Simulation summary

CdZn3SeS2Te (Cm) by DFT (PBEsol) -> volume 23.4 A^3/atom
HfTaIn4 (P4/mmm), (001)-plane biaxial strain: -2% by MACE-MPA-0 (machine-learned potential) -> volume 21.8 A^3/atom
CdZn3Te2Se2 (Amm2) by DFT (r2SCAN) -> volume 27.1 A^3/atom
KAuO2 (Cmcm) by optPBE-vdW -> volume 19.5 A^3/atom [measured: KAuO2 (Pmmm): volume = 15.75 Å³/atom (diffraction)]